- Ti2CoSi in F-43m, on the lattice of Ti2CoGa: WC mean density of states in a window of roughly ±0.2 eV centred on E_F 0.341 states/eV per atom, ⟨v_F⟩ 1.289 10⁵ m/s, spin polarization ratio near the Fermi energy 58.84 %, highest spin magnetic moment among all atomic sites 1.301 μ_B
- Se3 Sn1 Zn1 in R-3: DFT-PBEsol G_VRH 14.09 GPa, aggregate Young's modulus Y (VRH) 36.81 GPa, elastic modulus C11 107.9 GPa, elastic modulus C12 41.80 GPa, elastic modulus C13 13.45 GPa
- Bi3 Sb2 Te1 in P-3m1: SCAN volume 32.1 Å^3/atom
- LuAgO in P4/nmm: hybrid DFT (HSE06) ΔH_f -2.08 eV/atom
- CuNCO in Cmcm: TPSSh computed E_g 2.40 eV
- AuPd2Zn in P4/mmm: rMS-RPBEl ΔH_f -0.34 eV/atom
- B2 RuAl in Pm-3m, -0.5% biaxial strain in the (110) plane: hybrid DFT (HSE06) mean density of states in a window of roughly ±0.2 eV centred on E_F 0.626 states/eV per atom, ⟨v_F⟩ 6.751 10⁵ m/s
- Ba1 Bi2 O4 in C2/m, +2.4% biaxial strain parallel to (100), zero out-of-plane strain: HSE06+D3(BJ) computed direct gap E_g,dir 3.727 eV, energy difference ΔE with respect to the unstrained lattice 6.059 meV atom⁻¹, half-trace of the in-plane stress tensor (compression negative) 2.091 GPa
- La2 S1 Se3 Tl2 in P3m1: DFT-PBEsol elastic modulus C13 28.82 GPa, elastic modulus C33 61.12 GPa, elastic modulus C44 20.27 GPa, Poisson's ratio (Voigt–Reuss–Hill average) 0.300, polycrystalline longitudinal elastic wave velocity v_l 3.172 km/s, transverse acoustic velocity v_T in polycrystalline form 1.697 km/s
- ε-tricobalt nitride, -0.75% equibiaxial strain in (11-20): HISS (remark: doubtful: the cell isn't fully relaxed) net magnetic moment μ 1.72 μB per atom
- As1 Ga7 N3 Sb3 in P1: hybrid DFT (HSE06) ΔH_f -0.08 eV/atom
- niobium iron antimonide half-Heusler, -3% equibiaxial strain in (001): hybrid DFT (HSE06) computed E_g 1.10 eV; vs observed: unstrained NbFeSb (F-43m): band gap = 0.51 eV (at an unstated temperature, from high-temperature transport measurements)
- Mg3 Se1 Te3 Zn1 in Cm, -0.75% equibiaxial strain in (100): PET-OMAD-S (machine-learned potential) energy difference ΔE with respect to the unstrained lattice 0.731 meV atom⁻¹, half-trace of the in-plane stress tensor (compression negative) -0.532 GPa
- Hf3 In1 Ir6 Mg2 in Immm: AM05 mean density of states in a window of roughly ±0.4 eV centred on E_F 0.273 states/eV per atom
- As4 Cl4 S1 Se3 in Cm: rVV10 bulk modulus K 27 GPa
- Pt2 Sr1 Zn3 in P6/mmm, under +3.38% shear between [11-20] and [1-100]: DFT (LDA) mean density of states in a window of roughly ±0.2 eV centred on E_F 0.353 states/eV per atom
- Ti3Ga in Pm-3n: MACE-MPA-0 (machine-learned potential) volume 16.1 Å^3/atom; vs observed: Ti3Ga (P63/mmc): volume = 16.54 Å³/atom (diffraction)
- C3 Lu4 in I-43d: HLE16 m_e* 0.27 mₑ
- Ba1 Ca1 Cu1 La2 in P4/mmm: hybrid DFT (HSE06) (remark: doubtful: it includes the strain energy of another functional's geometry) ΔH_f 0.08 eV/atom
- ordered Zn0.25Hg0.75S in I-42m: hybrid DFT (HSE06) lowest q = 0 optical phonon frequency ν_opt (minus sign if imaginary) 32.43 cm^-1
- Pt3Al in Pm-3m, +0.8% biaxial strain in the (110) plane: HISS+SOC lowest q = 0 optical phonon frequency ν_opt (minus sign if imaginary) 111.2 cm^-1
- AgCuF6 in R-3: SevenNet-l3i5 (machine-learned potential) (remark: doubtful: it relaxed to a cell whose proportions differ from the given one's by over 8%; without LO-TO splitting) top zone-centre optical mode 476 cm^-1
- Ag1 In1 Mn2 Te4 in I-42m, -1.5% equibiaxial strain in (001): DFT (r2SCAN) (remark: without LO-TO splitting) top zone-centre optical mode 189 cm^-1
- PbGeSTe in Cm: SevenNet-0 (machine-learned potential) (remark: doubtful: it relaxed to a cell whose proportions differ from the given one's by over 8%) G_VRH 11.41 GPa, aggregate Young's modulus Y (VRH) 30.16 GPa, Poisson's ratio (Voigt–Reuss–Hill average) 0.322, polycrystalline longitudinal elastic wave velocity v_l 2.666 km/s, transverse acoustic velocity v_T in polycrystalline form 1.367 km/s, Debye temperature derived from elastic moduli 146.9 K